Calculated properties

- rhombohedral Sb, +2.4% biaxial strain parallel to (0001): DFT (LDA) computed band gap 0.00 eV [expt.: unstrained Sb (amorphous): band gap = 0.1 eV]
- Ag2V3S6Te [P-62m, no. 189], +1.2% [1-100] uniaxial strain: vdW-DF computed band gap 0.00 eV
- NbVC [P3m1], +4.5% biaxial strain in the (11-20) plane: DFT (r2SCAN) computed band gap 0.00 eV
- ordered Cd0.5Hg0.5Se0.25S0.25Te0.5 [Pmm2, no. 25]: DFT (PBEsol) computed band gap 0.00 eV
- ordered TiS1.5Se0.5 [Cm, no. 8]: DFT (LDA) computed band gap 0.00 eV
- 1T-HfSe2: HSE03 computed band gap 0.76 eV [expt.: band gap = 1.13 eV]
- ZrSiN2O [Cc, no. 9]: DFT (LDA) (remark: doubtful) computed band gap 3.36 eV
- GeSi3O8 [P321], P321 order with 50% unlike pairs: DFT (PBE) computed band gap 4.55 eV
- cubic diamond (C): WC computed band gap 4.08 eV [expt.: band gap = 5.33 eV (diamond, 298 K)]
- RbAlO2 [Fd-3m]: PBE+D3 computed band gap 3.42 eV
- YAl3N4 [P3m1, no. 156]: hybrid DFT (HSE06) computed band gap 3.40 eV
- monoclinic WO3 [P2_1/c, no. 14], +2% [010] uniaxial strain: DFT (LDA) computed band gap 1.22 eV [expt.: unstrained WO3 (P21/c): band gap = 2.7 eV]
- zinc-blende CuCl [F-43m]: DFT (PBE) computed band gap 0.53 eV [expt.: band gap = 3.43 eV (zincblende, 4.2 K, direct)]
- HfGeO4 [P-421m], on the lattice of HfTiO4: DFT (r2SCAN) computed band gap 2.80 eV
- ordered Ga0.5Al0.5Sb [R3m, no. 160]: GW (G0W0 from PBE) computed band gap 0.63 eV
- 14H-SiC, -3.6% biaxial strain in (0001), no Poisson relaxation: DFT (PBE) computed band gap 1.58 eV [expt.: unstrained SiC (4H, P63mc): band gap = 3.2 eV (indirect)]
- Li2CdSiO4 [C2/m, no. 12], +2.4% biaxial strain in (001), no Poisson relaxation: HSE06@PBE computed band gap 3.86 eV
- matlockite-type PbFBr: DFT (PBEsol) computed band gap 2.46 eV
- ordered Mg0.5Hg0.5Se0.5Te0.5 [P3m1, no. 156], in the CdHgSeTe lattice: HSEsol computed band gap 0.59 eV
- CoInNi [P3m1]: revPBE computed band gap 0.00 eV
- Sb2STe2 [R3m, no. 160], +2.25% biaxial strain parallel to (0001): HSE06@PBE computed band gap 0.44 eV
- VAlO3 [R3c], spins alternating (0001) planes: PBE+U computed band gap 2.32 eV
- ordered Sn0.25Ge0.375Si0.375 [Pm, no. 6]: hybrid DFT (HSE06) (remark: doubtful: the step to a band edge, which was taken from another method's bands, may not hold here) computed band gap 0.45 eV
- ordered Hf0.25Zr0.75Se2 [P-3m1, no. 164], +1.5% biaxial strain parallel to (0001): HSEsol computed band gap 0.67 eV
- Mo2SeTe3 [P3m1]: rev-vdW-DF2 computed band gap 0.57 eV
- GeSb2Se2Te2, 2D sheet, ε_biax = +1.2% in plane: HSE06@PBE computed band gap 0.83 eV
- Ga2AlP2As [P3m1]: DFT (PBE) computed band gap 1.26 eV
- YNiC2 [Amm2], -3% biaxial strain in the (001) plane: LDA (VWN) computed band gap 0.00 eV
- Sr2MgWO6 [I4/m, no. 87]: HSE06@PBE computed band gap 4.75 eV [expt.: optical gap = 3.6 eV (onset of absorption, approximate)]
- K5AgTe3 [P-62m, no. 189], P = 2 GPa: WC computed band gap 0.99 eV
- Cs2Pb2Cl3Br3 [Cm]: DFT (LDA) computed band gap 1.51 eV [expt.: CsPbBr1.5Cl1.5 (alloy, Pnma): band gap = 2.6 eV (diffuse reflectance)]
- zinc-blende GaBi [F-43m], +0.8% uniaxial strain along [001]: DFT (r2SCAN) computed band gap 0.00 eV